Computed values

Calculations on HfRhSn in P-62c with DFT-r2SCAN yield a lattice parameter along the a axis of 7.326 angstrom and a cell length c of 7.219 angstrom. Measurements on it find a = 7.32, c = 7.148 Å (single crystal, single-crystal X-ray diffraction). Calculations on lead on the aluminum site in ZnInAlTe4 in I-4 (1 in every 5 substituted) with GAM yield a total spin moment per cell of 0.997 μB and a maximum local spin moment of 0.100 μB. Calculations on NaCoNi2O6 in C2/m with r2SCAN+rVV10 yield an electron band mass of 3.00 m_0. Calculations on a neutral missing aluminum atom (next to 6 Al and 6 Zr) in HfZr3Al2C2 in P3m1 (32-atom supercell, elemental reference states) with DFT (LDA) (remark: doubtful: it includes the strain energy of another functional's geometry) yield a formation energy E_f of 2.74 eV. With HISS, we obtain for NbVC in C2/m a mean density of states in a window of roughly ±0.2 eV centred on EF of 0.231 states/eV per atom. Calculations on Pt2SSe2Te in P21 with rVV10 yield an E_f of -0.25 eV per atom. Calculations on the (11-20) surface of Y4RuCu2Zn in R-3m (9.7 Å film) with DFT-r2SCAN yield a vacuum work function of 3.22 eV. Calculations on a neutral missing aluminum atom in Ca3Mg2Al in Cmmm (36-atom supercell, elemental reference states) with TM (remark: doubtful: it includes the strain energy of another functional's geometry) yield a formation energy E_f of 0.71 eV. Calculations on the (100) surface of Pd2PtGe2 in Cmc21 (5.7 Å film) with DFT-PBEsol (remark: doubtful) yield a mean density of states in a window of roughly ±0.2 eV centred on EF of 0.522 states/eV per atom. With DFT-HSE06, we obtain for the (100) surface of ScSbTe in I4/mmm (10.3 Å film) (remark: doubtful) a vacuum work function of 4.65 eV. Calculations on the (10-11) surface plane of tricalcium dinitride (Ca3N2) in P-3m1 (8.9 Å thick) with DFT-r2SCAN yield a computed E_gap of 1.13 eV. Measurements on bulk Ca3N2 (α, anti-bixbyite, Ia-3) find a band gap of 1.55 eV. Calculations on MoIr2Al in P4/mmm with HISS yield a computed E_gap of 0.00 eV. With DFT-HSE06, we obtain for Mo substituting for Al in chalcopyrite CuAlS2 in I-42d (1 in 8) (remark: doubtful: it includes the strain energy of another functional's geometry) a substitution energy E_sub of 3.37 eV. Calculations on a neutral oxygen interstitial defect in La2Pd4InGe3 in P-4m2 (30-atom supercell, elemental reference states) with SevenNet-l3i5 (machine-learned potential) yield a formation energy E_f of -2.05 eV. Calculations on Pt3Ag2(10-11) surface in R-3m (9.6 Å thick) with TM yield a vacuum work function of 5.01 eV. Calculations on HfIrCoAl(1 1 0) surface in F-43m (8.7 Å thick) with optB86b-vdW yield a magnetization M of 0.00 μ_B/atom.